LDA+U predicts that CdCl2-type NiCl2 (-3% biaxial strain in the (0001) plane) has a magnetic moment per atom of 0.67 μB per atom. PW91+U predicts that SrFeCO2 (P4/mmm) (-3% uniaxial strain along [001]) has a magnetic moment per atom of 0.40 μB per atom. TPSS gives Pb2BiVO6 (P4/mmm) (at 6 GPa) (remark: not the ground state) a magnetic moment per atom of 0.11 μB per atom. WC gives CrRuAs2 (Pmc21) a magnetic moment per atom of 0.57 μB per atom. GGA-PBE predicts that RuNi6Al (P4/mmm) (-0.8% uniaxial strain along [110]) has a magnetic moment per atom of 0.45 μB per atom. GGA-PBEsol predicts that Mn3Pd (P-6m2) (remark: doubtful) has a magnetic moment per atom of 0.39 μB per atom. HSE gives K6MnO4 (P6_3mc) (spins alternating (0001) planes) a magnetic moment per atom of 0.00 μB per atom. r²SCAN+rVV10 predicts that VPtTe4 (P2/m) (at 4 GPa) has a magnetic moment per atom of 0.30 μB per atom. HSE gives a sheet of CoPd5Cl2 a magnetic moment per atom of 0.62 μB per atom. PBE+U predicts that PbCr3O7 (P2_1/m) has a magnetic moment per atom of 0.55 μB per atom. PW91 gives BiFe2SbO6 (Cm) a magnetic moment per atom of 0.99 μB per atom. PBE+U gives SbNi3O6 (R3) a magnetic moment per atom of 0.50 μB per atom. DFT-LDA predicts that FeCoB2 (I-4m2) has a magnetic moment per atom of 0.37 μB per atom. GGA-PBEsol predicts that CuFeSe2 (P3m1) (+0.75% biaxial strain in the (0001) plane) has a magnetic moment per atom of 0.94 μB per atom. PBE+U gives Rb2Ag4Mn2O5 (P2_1/c) a magnetic moment per atom of 0.00 μB per atom. HSE gives a sheet of CoBr2 (-1.5% biaxial strain in its plane) a magnetic moment per atom of 1.00 μB per atom. WC gives Mn3Fe3GaGe (P4mm) a magnetic moment per atom of 1.51 μB per atom. r²SCAN gives ErNbC2 (R-3m) a magnetic moment per atom of 0.74 μB per atom. r²SCAN predicts that Sr2FeVO6 (P4/mmm) has a magnetic moment per atom of 0.39 μB per atom. WC predicts that ScBiFe2O6 (C2/m) has a magnetic moment per atom of 0.37 μB per atom. PBE+U predicts that NbVO5 (Pnma) has a magnetic moment per atom of 0.00 μB per atom. GGA-PBEsol gives MoFeNi (P3m1) (remark: doubtful) a magnetic moment per atom of 0.83 μB per atom. Experimentally, unstrained MnB2 (AlB2 type, P6/mmm) has a saturation moment per atom of 0.0833 μB (bulk magnetic measurements). GGA-PBEsol gives MnB2 (P6/mmm) (+1.6% biaxial strain in the (0001) plane) a magnetic moment per atom of 0.00 μB per atom. In the lab, TiYO3 (Pnma) shows a net moment of 0.168 μB/atom (in a field of 7 T along the easy axis, at 5 K, by SQUID magnetometry, on a single crystal). AM05 predicts that TiYO3 (P3m1) has a magnetic moment per atom of 0.19 μB per atom.